First-principles data

Formula	Space group	Case	Functional	Remark	Result	experimental value
Ti	Fm-3m	-	PBEsol	-	second-order elastic constant C44 59.83 GPa; Poisson's ratio (Voigt–Reuss–Hill average) 0.350; longitudinal wave velocity of the polycrystalline aggregate 5.875 km/s; speed of sound (shear waves, polycrystal) 2.820 km/s; ΘD (elastic) 369.9 K	Ti (P63/mmc): longitudinal speed of sound 6.07 km/s (polycrystal, 295 K), transverse speed of sound 3.125 km/s (polycrystal, 295 K); Ti (hcp, P63/mmc): Debye temperature 420 K (determined near 4 K); Ti (α (hcp), P63/mmc): Poisson's ratio 0.33 (293 K)
Ti3W3Al2C4	P3m1	-	MACE-MPA-0 (machine-learned potential)	-	second-order elastic constant C44 162.0 GPa; Poisson's ratio (Voigt–Reuss–Hill average) 0.250; longitudinal wave velocity of the polycrystalline aggregate 7.178 km/s; speed of sound (shear waves, polycrystal) 4.144 km/s; ΘD (elastic) 594.3 K	-
Sr2In6Ga	P-3m1	cell parameters taken from Sr2In6Sn	MACE-MPA-0 (machine-learned potential)	-	second-order elastic constant C44 8.98 GPa; Poisson's ratio (Voigt–Reuss–Hill average) 0.327; longitudinal wave velocity of the polycrystalline aggregate 2.444 km/s; speed of sound (shear waves, polycrystal) 1.240 km/s; ΘD (elastic) 133.3 K	-
Mn4SnC2As	P-6m2	-	PBEsol	not the ground state	second-order elastic constant C44 83.75 GPa; Poisson's ratio (Voigt–Reuss–Hill average) 0.309; longitudinal wave velocity of the polycrystalline aggregate 6.132 km/s; speed of sound (shear waves, polycrystal) 3.222 km/s; ΘD (elastic) 475.9 K	-
Ni8Ag	I4/mmm	-	MACE-MPA-0 (machine-learned potential)	-	second-order elastic constant C44 114.8 GPa; Poisson's ratio (Voigt–Reuss–Hill average) 0.314; longitudinal wave velocity of the polycrystalline aggregate 5.593 km/s; speed of sound (shear waves, polycrystal) 2.914 km/s; ΘD (elastic) 428.0 K	-
Pd2Cu3	I4/mmm	-	PET-MAD-S 1.6 (machine-learned potential)	-	second-order elastic constant C44 100.1 GPa; Poisson's ratio (Voigt–Reuss–Hill average) 0.376	-
Sc2AuIn	P4/mmm	-	PET-MAD-S 1.6 (machine-learned potential)	-	second-order elastic constant C44 45.51 GPa; Poisson's ratio (Voigt–Reuss–Hill average) 0.318; longitudinal wave velocity of the polycrystalline aggregate 3.837 km/s; speed of sound (shear waves, polycrystal) 1.981 km/s; ΘD (elastic) 239.5 K	-
TaWIr6	P-6m2	-	MACE-MPA-0 (machine-learned potential)	-	second-order elastic constant C44 165.6 GPa; Poisson's ratio (Voigt–Reuss–Hill average) 0.287; longitudinal wave velocity of the polycrystalline aggregate 5.574 km/s; speed of sound (shear waves, polycrystal) 3.044 km/s; ΘD (elastic) 410.8 K	-
Ba3PbS4	P4/mmm	-	PET-OMat-S (machine-learned potential)	-	second-order elastic constant C44 17.61 GPa; Poisson's ratio (Voigt–Reuss–Hill average) 0.259; longitudinal wave velocity of the polycrystalline aggregate 3.942 km/s; speed of sound (shear waves, polycrystal) 2.248 km/s; ΘD (elastic) 234.0 K	-
MgCdMn2Te4	R3m	-	MACE-MPA-0 (machine-learned potential)	not the ground state	second-order elastic constant C44 10.25 GPa; Poisson's ratio (Voigt–Reuss–Hill average) 0.350; longitudinal wave velocity of the polycrystalline aggregate 3.492 km/s; speed of sound (shear waves, polycrystal) 1.679 km/s; ΘD (elastic) 172.9 K	-
TiNb2Cu	P4mm	-	PET-OMat-S (machine-learned potential)	-	second-order elastic constant C44 36.87 GPa; Poisson's ratio (Voigt–Reuss–Hill average) 0.364; longitudinal wave velocity of the polycrystalline aggregate 5.092 km/s; speed of sound (shear waves, polycrystal) 2.355 km/s; ΘD (elastic) 310.3 K	-
TiSiSe	P4/nmm	-	PET-OMAD-S (machine-learned potential)	-	second-order elastic constant C44 86.16 GPa; Poisson's ratio (Voigt–Reuss–Hill average) 0.227; longitudinal wave velocity of the polycrystalline aggregate 6.375 km/s; speed of sound (shear waves, polycrystal) 3.791 km/s; ΘD (elastic) 498.9 K	-
Ta2VFe3	P63/mmc	-	MACE-MPA-0 (machine-learned potential)	-	second-order elastic constant C44 46.88 GPa; Poisson's ratio (Voigt–Reuss–Hill average) 0.342; longitudinal wave velocity of the polycrystalline aggregate 4.990 km/s; speed of sound (shear waves, polycrystal) 2.445 km/s; ΘD (elastic) 342.6 K	-
LaPtSbO6	P312	-	SevenNet-l3i5 (machine-learned potential)	-	second-order elastic constant C44 50.69 GPa; Poisson's ratio (Voigt–Reuss–Hill average) 0.354; longitudinal wave velocity of the polycrystalline aggregate 5.217 km/s; speed of sound (shear waves, polycrystal) 2.482 km/s; ΘD (elastic) 342.1 K	-
FePdNi6	P4/mmm	-	PBEsol	-	second-order elastic constant C44 137.1 GPa; Poisson's ratio (Voigt–Reuss–Hill average) 0.307; longitudinal wave velocity of the polycrystalline aggregate 6.057 km/s; speed of sound (shear waves, polycrystal) 3.196 km/s; ΘD (elastic) 477.2 K	-
Pt5AlGe	P4/mmm	-	PET-OMAD-S (machine-learned potential)	-	second-order elastic constant C44 89.55 GPa; Poisson's ratio (Voigt–Reuss–Hill average) 0.340; longitudinal wave velocity of the polycrystalline aggregate 4.362 km/s; speed of sound (shear waves, polycrystal) 2.150 km/s; ΘD (elastic) 289.4 K	-